Calculated properties

Calculations on a (100)-cut slab of CoSe2 (around 9 angstroms thick, outermost selenium swapped out for sulfur) with r²SCAN yield a calculated band gap of 0.00 eV.
Calculations on body-centered cubic V with TM yield a calculated band gap of 0.00 eV. Experimentally, it has a band gap of 0 eV (a metal, no gap).